Simulation summary

formula, space group, system, theory, remark, theoretical band gap [eV], experiment
AuPS2, Cm, -, HSE06+D3, -, 1.06, -
W₂Al₂S₅O₃, #1, -, HSEsol, doubtful, 0.43, -
YCoAl₅, #123, "uniaxial strain ∥ [100]: +3%, transverse dimensions constant", r2SCAN+rVV10, -, 0.00, -
AuAl, P4/nmm, -, optB88-vdW, -, 0.00, "AuAl (phase not stated): band gap = 0 eV (metallic, no gap)"
CaCo2SiSb, I4mm, -2.4% biaxial strain in the (001) plane, DFT (PBEsol), -, 0.00, -
Ti₃C, #71, -, HSE06 hybrid DFT, -, 0.00, -
ordered Ba₀.₂₅Sr₀.₇₅HP, #44, -, DD-r2SCANH+SOC, -, 2.35, -
Ti3Si4C7, R3m, -1% biaxial strain in the (10-10) plane, HSE06 hybrid DFT, -, 1.51, -
Ga₃Al₂P₂N₃, #160, -, HSE12s+SOC, -, 0.00, -
Ru₄NiPdAl₄, #38, "uniaxial strain ∥ [001]: -1.5%, transverse dimensions constant", DFT-LDA, -, 0.00, -
zinc-blende ZnS, -, "(110) in-plane biaxial strain of +1.6%, no out-of-plane cell relaxation", HSE06 hybrid DFT, -, 3.11, "unstrained ZnS (F-43m): band gap = 3.7 eV (295 K, optical transmission)"
NiPt, R-3m, +2.25% biaxial strain in the (10-10) plane, DFT (PBEsol), -, 0.00, "unstrained Pt0.5Ni0.5 (alloy, disordered fcc, Fm-3m): band gap = 0 eV (a metal, no gap)"
Ta₂AlC MAX phase, -, -1.2% (101̄0) biaxial strain, r2SCAN meta-GGA, -, 0.00, "unstrained Ta2AlC (211 MAX phase, P63/mmc): band gap = 0 eV (a metal, no gap)"
ZrSe3, P21/m, +1.5% biaxial strain in the (001) plane, GFN1-xTB (tight binding), -, 0.21, "unstrained ZrSe3 (ZrSe3 type, P21/m): optical gap = 1.2 eV (optical absorption)"
NaLuRuH6, F-43m, +2.25% shear strain between [110] and [001], r2SCAN meta-GGA, -, 3.01, -
ordered MgSe₀.₂₅Te₀.₇₅, #160, "(0001) in-plane biaxial strain of -2.4%, no out-of-plane cell relaxation", DSH, -, 3.62, -